Computed values

Task: estimate the r²SCAN result for Y5Ca in #38 (remark: metallic, and in good metals electrons carry most of the heat).
Answer: ratio of bulk to shear moduli (K/G) 1.48, longitudinal elastic wave velocity (vl) 4.22 km s⁻¹, transverse sound velocity 2.52 km s⁻¹, vm 2.78 km s⁻¹, Debye temperature (ΘD) 255 K and theoretical minimum κL 0.49 W/m-K

Task: estimate the r²SCAN result for Zn3Nb2Ta4C3 in #15.
Answer: C 2p electron count per atom (filled states) 3.3 and C 2p-band center vs. EF (occupied states) -4.95 eV

Q: What does r²SCAN give for cubic InSc3?
A: The on-site magnetic moment m_Sc is 0.48 μB and the on-site magnetic moment m_In is -0.07 μB.
Measurements on InSc3 (P63/mmc) find an ordered moment of 0.066 μB (for Sc, magnetisation).

Task: estimate the r²SCAN + spin-orbit coupling result for ScAgCsCl5 in #15.
Answer: magnitude of the valence-band spin splitting 0.00 meV, spin-splitting parameter α of the valence band 0.00 eV Å, conduction-electron spin splitting 0.00 meV and CB spin-splitting coefficient α 0.00 eV Å

Q: What does r²SCAN give for TiAlY3S7 in #173?
A: The effective mass of holes in the c direction is 0.34 m_e.

Task: estimate the r²SCAN result for NdNi2Sb2 in P4/nmm.
Answer: formation energy -0.68 eV per atom

Task: estimate the r²SCAN+rVV10 result for CaSrCs2Sb2 in #115.
Answer: ΔE_hull 10 meV/atom, cohesive energy (E_coh) 2.89 eV per atom, mass density 3.93 g/cm³ and ΔEf with SOC -1.008 eV per atom

Task: estimate the r²SCAN+U+rVV10 shifted to the HSE06 gap result for MnTl2Cl5 in #8.
Answer: n(589 nm) for E ⊥ bc 2.11, refractive index nb at 589 nm 2.46 and real part of the refractive index for E ∥ c at 589 nm 2.53

Q: What does r²SCAN give for PuLi3O4 in #139?
A: The ΔE to next VB (same spin) is 0.22 eV.

Q: What does r²SCAN give for Mg3Y3N in #227?
A: The lightness in the CIE L*a*b* color space is 74, the CIELAB a* (+ red, − green) is 7, the CIELAB yellow-blue coordinate b* is 1 and the chroma (C*ab) is 7.

Q: What does r²SCAN give for Ni9Mn2As in #123?
A: The magnetic polarization J is 1.06 T and the DOS spin polarization at EF is -31 %.

Q: What does r²SCAN give for TiInCoS3 in #11?
A: The mean atomic volume is 20.5 Å^3/atom.

Task: estimate the r²SCAN+rVV10 result for AgPdLa2Sb4 in #115.
Answer: intensity reflection coefficient at 450 nm 48 %, intensity reflection coefficient at 550 nm 44 %, intensity reflection coefficient at 633 nm 41 % and intensity reflection coefficient at 650 nm 40 %

Q: What does r²SCAN+rVV10 shifted to the HSE06 gap give for C10H17N3O4 in #4?
A: The refractive index nb at 589 nm is 1.58, the refractive index at 589 nm at 34° to the c axis is 1.65 and the n (λ = 589 nm, E at 20° to a) is 1.68.

Q: What does r²SCAN give for CeLaLi2S4 in #10?
A: The CBM effective mass is 0.90 m_e.

Task: estimate the r²SCAN shifted to the HSE06 gap result for Zn2Ba2As2O in #12.
Answer: RI (long-wavelength limit) 2.87, electronic part of the relative permittivity (εel) 8.24, optical constant n at 589 nm 3.34, Δn (long-wavelength limit) 0.268, optical anisotropy Δn (589 nm) 0.461 and photon energy at which the direct absorption coefficient reaches 1 μm⁻¹ 1.94 eV